{"formula": "AlSnSb", "sg": "P-3m1, trigonal", "xc": "r2SCAN meta-GGA", "mean electron effective mass [m_e]": 0.18}
{"formula": "C3IN", "sg": "P21/m, monoclinic", "case": "on the lattice of C3BrN", "xc": "HSE06+D3", "mean distance to the nearest neighbour [Å]": 1.341, "mean distance from the I site to its first shell of neighbours [Å]": 1.966}
{"formula": "ZrNbCrC", "sg": "P-6m2, hexagonal", "xc": "DFT (PBEsol)", "formation energy [eV/atom]": -0.06}
{"formula": "PtPdGe2", "sg": "Pmn21, orthorhombic", "case": "+0.75% biaxial strain in the (001) plane", "xc": "PET-OMat-S (machine-learned potential)", "energy relative to the unstrained cell [meV/atom]": 1.076, "mean in-plane stress, positive in tension [GPa]": 1.362}
{"formula": "Mg2GdAg", "sg": "I4/mmm, tetragonal", "xc": "HSE06 hybrid DFT", "net magnetic moment [μB/atom]": 0.00}
{"formula": "ZrRuSi", "sg": "Pnma, orthorhombic", "case": "-2.4% uniaxial strain along [001]", "xc": "HSE06 hybrid DFT", "density of states within about 0.4 eV of the Fermi level [states/eV per atom]": 0.262}
{"formula": "K2Ga2IBr5", "sg": "P1, triclinic", "xc": "DFT-LDA", "formation energy [eV/atom]": -1.38}
{"formula": "rock-salt LaSb", "sg": "Fm-3m, cubic", "xc": "DFT (PBEsol)", "calculated band gap [eV]": 0.00, "observed": "band gap 0 eV (NaCl type, a metal, no gap)"}
{"formula": "InGa5P6", "sg": "Pmm2", "case": "+2.25% shear strain between [100] and [010]", "xc": "DFT (PBEsol)", "hole mass (harmonic mean over directions) [m_e]": 0.219, "energy relative to the unstrained cell [meV/atom]": 1.121, "shear stress [GPa]": 0.759}
{"formula": "GaBN2", "sg": "P3m1, trigonal", "case": "+2% biaxial strain in the (0001) plane", "xc": "MVS", "mean electron effective mass [m_e]": 0.33}
{"formula": "TiNi4In3", "sg": "I4/mmm", "xc": "DFT (PBEsol)", "volume [Å³/atom]": 14.4}
{"formula": "YHg2Al2", "sg": "I4/mmm", "xc": "r2SCAN meta-GGA", "density [g/cm³]": 8.495, "mean distance to the nearest neighbour [Å]": 2.786, "lattice constant a [Å]": 4.216, "lattice constant c [Å]": 11.97, "mean distance from the Hg site to its 5 nearest neighbours [Å]": 2.676}
{"formula": "Ta2Sn2S7Se", "sg": "P3m1, trigonal", "case": "at 0.5 GPa", "xc": "HSE06+D3(BJ)", "volume [Å³/atom]": 19.9}
{"formula": "Mg6Si2NF", "sg": "Fm-3m, cubic", "case": "+0.8% biaxial strain in the (111) plane", "xc": "DFT (PBEsol)", "volume [Å³/atom]": 15.7}
{"formula": "L21 NbRu2Al", "xc": "HSE06 hybrid DFT", "remark": "doubtful: it includes the strain energy of another functional's geometry", "formation energy [eV/atom]": -0.95}
{"formula": "rutile TiO2", "xc": "r2SCAN meta-GGA", "density [g/cm³]": 4.230, "mean distance to the nearest neighbour [Å]": 1.952, "lattice constant a [Å]": 4.602, "lattice constant c [Å]": 2.961, "mean distance from the Ti site to its 6 nearest neighbours [Å]": 1.962, "observed": "density 4.2 g/cm³ (rutile, 293 K), a = 4.592, c = 2.958 Å (rutile, powder, 300 K, experiment)"}
{"formula": "C20H17N3O3", "sg": "P1", "case": "at 2 GPa", "xc": "TPSS", "calculated smallest direct gap [eV]": 3.036}
{"formula": "Co4Pt5Ni", "sg": "P2/m", "xc": "BEEF-vdW", "density of states within about 0.2 eV of the Fermi level [states/eV per atom]": 1.048, "spin polarisation near the Fermi level [%]": -61.65, "largest spin moment on one atom [μB]": 1.861}
{"formula": "Ag2ZnSiO4", "sg": "Pc, monoclinic", "case": "-0.8% biaxial strain in the (001) plane", "xc": "DFT (PBEsol)", "remark": "doubtful", "hole mass (harmonic mean over directions) [m_e]": 3.194}
{"formula": "ScCrIr6", "sg": "P4/mmm, tetragonal", "case": "on the lattice of TiCrIr6", "xc": "HSE06 hybrid DFT", "calculated band gap [eV]": 0.00}
{"formula": "cubic ScPb2TaO6", "xc": "AM05", "remark": "doubtful", "hole mass (harmonic mean over directions) [m_e]": 0.724}
{"formula": "Mn2GeSe4", "sg": "I-42m, tetragonal", "xc": "MACE-MPA-0 (machine-learned potential)", "formation energy [eV/atom]": -0.36}
{"formula": "Ba2SrHgO4", "sg": "P2/m, monoclinic", "xc": "DFT (PBEsol)", "lowest optical phonon at the zone centre (negative if imaginary) [cm⁻¹]": -71.94}
{"formula": "SnIrF6", "sg": "R-3, rhombohedral", "xc": "SevenNet-l3i5 (machine-learned potential)", "bulk modulus [GPa]": 13}
{"formula": "Sc4Ag4Te7Se", "sg": "R3m, rhombohedral", "xc": "r2SCAN meta-GGA", "remark": "doubtful: it includes the strain energy of another functional's geometry", "formation energy [eV/atom]": -0.89}
{"formula": "Cs2RuI6", "sg": "Fm-3m, cubic", "xc": "r2SCAN meta-GGA", "volume [Å³/atom]": 42.3}
{"formula": "NiAs-type PtBi", "sg": "P63/mmc", "xc": "PET-OMat-S (machine-learned potential)", "volume [Å³/atom]": 23.6, "observed": "volume 22.13 Å³/atom (diffraction)"}
{"formula": "Ti2Mn2Pd2AlGe", "sg": "P-4m2, tetragonal", "xc": "DFT (PBEsol)", "volume [Å³/atom]": 13.4}
{"formula": "Nb3VSe10", "sg": "Pm, monoclinic", "case": "+2% biaxial strain in the (001) plane", "xc": "rev-vdW-DF2", "calculated band gap [eV]": 0.00}
{"formula": "PdNiCuSn", "sg": "Pmmm", "case": "+2.4% shear strain between [001] and [010]", "xc": "DFT-LDA", "density of states within about 0.2 eV of the Fermi level [states/eV per atom]": 0.421, "mean Fermi velocity [10⁵ m/s]": 5.974, "energy relative to the unstrained cell [meV/atom]": 1.565, "shear stress [GPa]": 1.580}
{"formula": "Ag2ZnSnSe3Te", "sg": "Cm, monoclinic", "xc": "HSE12", "calculated band gap [eV]": 0.91}
{"formula": "Ca4Co3Ir3Pb2", "sg": "R-3m, rhombohedral", "case": "+3% biaxial strain in the (0001) plane, other dimensions held", "xc": "r2SCAN meta-GGA", "mean distance to the nearest neighbour [Å]": 2.880, "shortest distance from Ca to its first shell of neighbours [Å]": 3.029, "longest distance from Ca to its first shell of neighbours [Å]": 3.715}